orthorhombic SrCuAl<sub>3</sub> intermetallic (No. 42) was studied in AM05, where its atomic volume equals 20 Å3/atom.

Experimentally, unstrained CsPbBr3 (Pnma) has a volume of 39.83 Å³/atom (diffraction). Within PET-MAD-S 1.6 (machine-learned potential), orthorhombic CsPbBr3 (Pnma) (+0.8% uniaxial strain along [010]) is found to have an atomic volume of 39 Å3/atom.

YFeOSe2 (C2/m) was studied in SevenNet-0 (machine-learned potential), where its atomic volume equals 18 Å3/atom.

rhombohedral SrIr<sub>2</sub>Zn intermetallic (No. 166) was studied in r²SCAN+D3(BJ)-ATM, where its atomic volume equals 23 Å3/atom.

monoclinic copper zinc aluminum selenide (Cu<sub>2</sub>ZnAl<sub>2</sub>Se<sub>5</sub>) (No. 8) was studied in DFT-r2SCAN, where its atomic volume equals 22 Å3/atom.

Within WC, cubic CaCl<sub>6</sub>Cs<sub>2</sub>Ge (No. 225) is found to have an atomic volume of 30 Å3/atom.

monoclinic ZrScAg<sub>2</sub>Ga<sub>2</sub> intermetallic (No. 12) was studied in HISS, where its atomic volume equals 19 Å3/atom.

Within vdW-DF-cx, trigonal cadmium mercury zinc sulfide (CdHg<sub>2</sub>Zn<sub>3</sub>S<sub>6</sub>) (No. 156) is found to have an atomic volume of 23 Å3/atom.

monoclinic BiLu<sub>3</sub>O<sub>6</sub>Sb<sub>2</sub> (No. 12) was studied in DFT-PBEsol, where its atomic volume equals 17 Å3/atom.

chalcopyrite AlGaN<sub>2</sub> (-2.25% equibiaxial strain in (001)) was studied in DFT-r2SCAN, where its atomic volume equals 11 Å3/atom.

monoclinic Al<sub>3</sub>As<sub>4</sub>Ga<sub>2</sub>InSb<sub>2</sub> (No. 8) was studied in SOGGA, where its atomic volume equals 25 Å3/atom.

orthorhombic mercury zinc sulfide (HgZn<sub>2</sub>S<sub>3</sub>) (No. 44) was studied in DFT-PBEsol, where its atomic volume equals 21 Å3/atom.

orthorhombic NbTaV intermetallic (No. 74) was studied in vdW-DF3-opt2, where its atomic volume equals 17 Å3/atom.

MgWN2 (P63mc) was studied in DFT-PBEsol, where its atomic volume equals 11 Å3/atom.

Within AM05, Sc3YO6 (R-3) is found to have an atomic volume of 13 Å3/atom.

Within DFT-PBEsol, trigonal C<sub>2</sub>MoSi<sub>2</sub>Ta<sub>3</sub> (No. 156) is found to have an atomic volume of 13 Å3/atom.

Within DFT-r2SCAN, HfNbCu (P4/nmm) is found to have an atomic volume of 17 Å3/atom.

trigonal strontium zinc cadmium fluoride (SrZnCdF<sub>6</sub>) (No. 149) (+1% equibiaxial strain in (0001)) was studied in DFT-HSE06, where its atomic volume equals 16 Å3/atom.

orthorhombic Nb<sub>5</sub>Cr intermetallic (No. 65) was studied in r²SCAN-L, where its atomic volume equals 17 Å3/atom.

Within DFT-HSE06, SrMg4Sc (F-43m) (+0.8% uniaxial strain along [110]) is found to have an atomic volume of 27 Å3/atom.

Within DFT-HSE06, orthorhombic CaLaPdCu intermetallic (No. 38) is found to have an atomic volume of 25 Å3/atom.

Within PBEsol+D3(BJ), orthorhombic InAl<sub>3</sub> intermetallic (No. 65) is found to have an atomic volume of 18 Å3/atom.

Within BEEF-vdW, Zr2TiSSe5 (Cm) (at 1 GPa) is found to have an atomic volume of 24 Å3/atom.

In experiments on AuGa (Pnma), the volume is 17.14 Å³/atom (diffraction). Within rMS-RPBEl, orthorhombic AuGa intermetallic (No. 62) is found to have an atomic volume of 18 Å3/atom.